{"compound": "SrNiMn₂", "space_group": "R3m, No. 160", "method": "DFT-PBEsol", "remark": "not the ground state", "bulk modulus [GPa]": 55}
{"compound": "CrSi₂", "space_group": "Fddd, No. 70", "measured": "CrSi2 (P6222): bulk modulus 172 GPa (single crystal)", "method": "DFT-PBEsol", "bulk modulus [GPa]": 210}
{"compound": "SrCuGa₃", "space_group": "I4mm, No. 107", "method": "DFT-PBEsol", "bulk modulus [GPa]": 66}
{"compound": "K2CdCl2Br2", "space_group": "I4/mmm", "method": "PBE0", "bulk modulus [GPa]": 20}